Hf2ON2 [P1] / hybrid DFT (HSE06) / calculated least direct gap: 3.24 eV / calculated band gap with spin-orbit coupling: 3.18 eV / calculated least direct gap with spin-orbit coupling: 3.24 eV
TaO5P [Cc, No. 9] / DFT (r2SCAN) / calculated least direct gap: 4.21 eV / calculated band gap with spin-orbit coupling: 4.15 eV
RbEu2I5 [P21/c] / r2SCAN+rVV10 / calculated least direct gap: 1.43 eV / calculated band gap with spin-orbit coupling: 1.12 eV
MgO [P63/mmc, No. 194] / hybrid DFT (HSE06) / calculated least direct gap: 6.02 eV / calculated band gap with spin-orbit coupling: 6.01 eV [expt.: MgO (Fm-3m): band gap 7.8 eV; MgO (rocksalt, Fm-3m): band gap 7.5 eV (direct)]
VBa2O3F [Pmmn, No. 59] / hybrid DFT (HSE06) / calculated least direct gap: 2.77 eV
BaBAsS4 [Pnma, No. 62] / hybrid DFT (HSE06) / calculated least direct gap: 3.35 eV / calculated band gap with spin-orbit coupling: 3.33 eV
KCsC4N6 [C2/c, No. 15] / hybrid DFT (HSE06) / calculated least direct gap: 5.62 eV / calculated band gap with spin-orbit coupling: 5.62 eV
Cs5H3Br2 [C2/m, No. 12] / hybrid DFT (HSE06) / calculated least direct gap: 3.87 eV / calculated band gap with spin-orbit coupling: 3.83 eV